cubic HfAuCuZn (F-43m) by DFT-HSE06 => elastic constant C44 58.84 GPa, νH 0.391
monoclinic Ag2Ga2GeO6 (C2/m) by HISS => average volume per atom 12.5 A^3/atom
rhombohedral RbMg4Sb3 (R-3m) by DFT-PBEsol => lowest zone-center optical phonon frequency (negative if imaginary) 47.35 1/cm
orthorhombic Ga4NP2Bi (Pmm2) by PET-OMAD-S (machine-learned potential) => average volume per atom 19.9 A^3/atom
antiperovskite Ca3AuN, -2.4% axial strain in the [001] direction by DFT-PBEsol => DOS near EF (about ±0.2 eV) 0.500 states/eV per atom, strain energy per atom 4.623 meV per atom, σ (uniaxial, tension positive) -2.907 GPa
trigonal SiWCN (P3m1) by DFT-PBEsol (remark: doubtful) => 300 K lattice-scattering resistivity in the basal plane 65.63 μΩ cm, 300 K lattice-scattering resistivity along c 172.1 μΩ cm, electron-phonon coupling parameter 1.294, 300 K electron mean free path 1.463 nm
LiPN2 (I-42d) by DFT-PBEsol => unit cell dimension a 4.533 angstrom, unit cell dimension c 7.259 angstrom, ρ 2.936 g/cm³, mean nearest-neighbour distance 1.754 angstrom; vs expt.: a = 4.575, c = 7.118 Å (quoted from Schnick and Luecke)
triclinic Y4SeS5 (P-1) by PET-OMat-S (machine-learned potential) => S-wave velocity of the polycrystalline material 2.852 km/s, Debye temperature from elastic constants 315.8 K